Calculated properties

PET-MAD-S 1.6 (machine-learned potential) run on Y3GaP4 (Pm-3m) finished: mean atomic volume = 22 Å3/atom
PBEsol run on SnGe2SiO8 (No. 12), -0.5% biaxial strain in the (001) plane finished: mean atomic volume = 10 Å3/atom
GFN1-xTB (tight binding) run on Ga3NO3 (No. 166), -1% uniaxial strain along [11-20] finished: mean atomic volume = 11 Å3/atom
PBE run on tetragonal BaTiO3, +0.5% uniaxial strain along [001] finished: mean atomic volume = 13 Å3/atom [observed: unstrained BaTiO3 (P4mm): volume 12.86 Å³/atom (diffraction)]
LDA run on calcium nitride (Ca2N) (No. 166) finished: mean atomic volume = 22 Å3/atom [observed: volume 24.02 Å³/atom (298 K, diffraction)]
SevenNet-l3i5 (machine-learned potential) run on TaNb3Co8 (R3m), -0.8% uniaxial strain along [0001] finished: mean atomic volume = 13 Å3/atom
PBE run on PtNiGeSi (No. 6), -1.5% biaxial strain in the (010) plane finished: mean atomic volume = 14 Å3/atom
PBEsol run on ordered CdS0.5Se0.5 (No. 187), +2.4% biaxial strain in the (0001) plane finished: mean atomic volume = 22 Å3/atom
SevenNet-l3i5 (machine-learned potential) run on strontium hafnium zirconium oxide (Sr2HfZrO6) (No. 123), at 5 GPa finished: mean atomic volume = 14 Å3/atom
PBE run on lead germanide (PbGe) (No. 216), +0.75% biaxial strain in the (110) plane finished: mean atomic volume = 34 Å3/atom
PBEsol run on MoPAs (No. 8), +2.4% uniaxial strain along [100] finished: mean atomic volume = 16 Å3/atom
PBE+U run on indium nickel zirconium fluoride (InNiZrF7) (No. 63) finished: mean atomic volume = 15 Å3/atom
PBEsol run on Ti4Co7Ge3Si3 (No. 160), -1% biaxial strain in the (0001) plane finished: mean atomic volume = 12 Å3/atom
PBEsol run on ordered Hf0.5Ti0.5Si (No. 26) finished: mean atomic volume = 16 Å3/atom
MACE-MPA-0 (machine-learned potential) run on magnesium scandium gallium oxide (MgScGaO4) (No. 74) finished: mean atomic volume = 12 Å3/atom
PET-OMat-S (machine-learned potential) run on ordered AlP0.4As0.6 (No. 160) finished: mean atomic volume = 22 Å3/atom
SCAN run on RbLuAsI (No. 160), at 4 GPa finished: mean atomic volume = 30 Å3/atom
WC run on K2NiF4-type Ba2ZrO4 finished: mean atomic volume = 17 Å3/atom [observed: volume 17.16 Å³/atom (diffraction)]
PBEsol run on Na2Mn3VO8 (R-3m), at 4 GPa finished: mean atomic volume = 10 Å3/atom
WC run on intermetallic Na4MgAg (No. 97) finished: mean atomic volume = 29 Å3/atom
LDA run on NbReS3Te (No. 156) finished: mean atomic volume = 18 Å3/atom
PBEsol run on Zn3PBi (No. 47), at 16 GPa finished: mean atomic volume = 17 Å3/atom
TPSS run on HgSnSeTe (No. 46), at 3 GPa finished: mean atomic volume = 26 Å3/atom
r2SCAN run on intermetallic Ti2TaRh6Pt3 (No. 25) finished: mean atomic volume = 14 Å3/atom
PBEsol run on wurtzite MgS finished: mean atomic volume = 23 Å3/atom [observed: MgS (Fm-3m): volume 17.61 Å³/atom (diffraction)]
SevenNet-0 (machine-learned potential) run on PbSi3C2Ge2 (No. 6) finished: mean atomic volume = 17 Å3/atom
MACE-MPA-0 (machine-learned potential) run on intermetallic NbCo (No. 221), +1% uniaxial strain along [111] finished: mean atomic volume = 15 Å3/atom
PBEsol run on intermetallic LuCuSn (No. 186), +0.8% biaxial strain in the (10-10) plane finished: mean atomic volume = 20 Å3/atom
SevenNet-0 (machine-learned potential) run on Ti4CrN5 (Immm) finished: mean atomic volume = 10 Å3/atom
PBE run on RuIrGeSi (No. 99), +1% biaxial strain in the (001) plane finished: mean atomic volume = 14 Å3/atom
PBEsol run on ZrMoGeSi3 (No. 38) finished: mean atomic volume = 15 Å3/atom
PBEsol run on SrRuO3 (I4/mcm), -1% biaxial strain in the (001) plane finished: mean atomic volume = 12 Å3/atom [observed: unstrained SrRuO3 (Pnma): volume 12.08 Å³/atom (diffraction)]